DFT results

compound & space group & system & functional & remark & result & observed \\
\hline
tetragonal Al₄CuHg & No. 123 & - & LDA & - & density of states within about 0.4 eV of the Fermi level 0.302 states/eV per atom & - \\
rhombohedral AlAs₃In₃P & No. 160 & [1-100] axis strained uniaxially by -3% & r²SCAN & - & calculated band gap 0.63 eV & - \\
monoclinic HfOS₂Zn & No. 9 & - & GGA-PBEsol & - & volume 17.1 Å³ per atom & - \\
PtCuGa4 & P4/mmm & - & PET-OMat-S (machine-learned potential) & without LO-TO splitting & highest zone-center phonon frequency 196 cm⁻¹ & - \\
rhombohedral Cd₅SSe₃Te & No. 160 & 8 GPa & HSEsol & - & calculated smallest direct gap 0.932 eV & - \\
hcp Ru & - & [1-100] axis strained uniaxially by +2% & GGA-PBEsol & - & density of states within about 0.2 eV of the Fermi level 0.794 states/eV per atom; mean Fermi velocity 6.545 10⁵ m/s; energy relative to the unstrained cell 8.642 meV/atom; uniaxial stress, positive in tension 10.17 GPa & - \\
tetragonal BiI₂O₂Y & No. 99 & biaxially strained by +3% in the (001) plane & r2SCAN+D3(BJ) & - & strain normal to the (001) plane -2.828 % & - \\
hexagonal CaMg₃ & No. 194 & - & r²SCAN & - & formation energy -0.04 eV per atom & - \\
rhombohedral Ba₃O₉Sc₄ & No. 148 & - & evGW@r2SCAN & - & calculated smallest direct gap 6.029 eV & - \\
monoclinic Ca₂CdPt₂ & No. 12 & - & mTASK & - & density of states within about 0.4 eV of the Fermi level 0.349 states/eV per atom & - \\
tetragonal GeP₄Pb₂Sn & No. 82 & - & r²SCAN & - & formation energy 0.09 eV per atom & - \\
orthorhombic Al₃MnOs₂ & No. 65 & - & GGA-PBEsol & - & bulk modulus 199 GPa & - \\
tetragonal Mg₃O₄Zn & No. 123 & [100] axis strained uniaxially by -3% & GGA-PBEsol & - & energy relative to the unstrained cell 8.352 meV/atom; uniaxial stress, positive in tension -9.222 GPa & - \\
tetragonal AlAsO₄ & No. 82 & - & r²SCAN & - & lowest optical phonon at the zone centre (negative if imaginary) 140.9 cm⁻¹ & - \\
cubic As₃Ga₄Sb & No. 215 & - & LC-ωPBE & - & volume 22.9 Å³ per atom & - \\
InGa4Al2As7 & R3m & - & r²SCAN & doubtful & lattice thermal conductivity across the c axis at 300 K 26.32 W/(m K); lattice thermal conductivity along the c axis at 300 K 13.69 W/(m K) & - \\
tetragonal AuBaSnZn₂ & No. 107 & - & AM05 & - & density of states within about 0.2 eV of the Fermi level 0.403 states/eV per atom & - \\
monoclinic AlAs₃Ga₄N₂ & No. 5 & - & LDA & - & formation energy -0.46 eV per atom & - \\
monoclinic B₂PbS₂Se₂ & No. 5 & - & GGA-PBEsol & doubtful & mean electron effective mass 0.37 electron masses & - \\
orthorhombic NbO₄Sc & No. 36 & - & HSE & - & calculated band gap 4.57 eV & NbO4Sc (P2/c): optical gap = 4.8 eV (from a fit with excitons, not a Tauc plot, at room temperature, by diffuse reflectance, on a powder) \\
tetragonal BIn₃N₂P₂ & No. 115 & - & r²SCAN & - & density of states within about 0.2 eV of the Fermi level 0.095 states/eV per atom & - \\
rhombohedral CdMgO₂ & No. 160 & 4 GPa & LDA & - & volume 13.0 Å³ per atom & - \\
cubic Li₃Sb & No. 223 & - & vdW-DF3-opt1 & - & volume 17.5 Å³ per atom & Li3Sb (Fm-3m): volume = 17.64 Å³/atom (diffraction) \\
cubic Ba₄PoTe₃ & No. 221 & biaxially strained by +0.8% in the (001) plane & r²SCAN & - & energy relative to the unstrained cell 1.356 meV/atom; mean in-plane stress, positive in tension 0.592 GPa & - \\
monoclinic Hf₄SeTe₃ & No. 5 & - & r²SCAN & - & highest zone-centre vibration of the computed cell 208.5 cm⁻¹; energy of mixing from HfSe and HfTe in the I41md structure 38.26 meV/atom & - \\
monoclinic CNTa₂V₂ & No. 6 & - & SCAN & doubtful: it includes the strain energy of another functional's geometry & formation energy -0.76 eV per atom & - \\
Hg2Zn3SSe4 & R3m & +3.6% biaxial strain in the (11-20) plane, other dimensions held & Stillinger-Weber (force field) & - & energy relative to the unstrained cell 28.24 meV/atom; mean in-plane stress, positive in tension 4.936 GPa & - \\
orthorhombic In₂O₃ & No. 62 & - & rev-vdW-DF2 & doubtful: it includes the strain energy of another functional's geometry & formation energy -1.54 eV per atom & In2O3 (C-M2O3 type, Ia-3): formation enthalpy = -926 kJ/mol, or -1.92 eV/atom (298 K) \\
monoclinic S₃Sb₂Sc₂SeTe₂ & No. 8 & - & r2SCAN+D3(BJ) & - & formation energy -1.10 eV per atom & - \\
Tl2HSBr & P4mm & - & HSE & - & mean electron effective mass 0.33 electron masses & - \\
tetragonal CaSnTe₂ & No. 123 & biaxially strained by -3% in the (001) plane & LDA & - & energy relative to the unstrained cell 25.36 meV/atom; mean in-plane stress, positive in tension -4.806 GPa & - \\
monoclinic Nb₃O₁₀V & No. 6 & - & OFR2 & - & mean electron effective mass 1.93 electron masses & - \\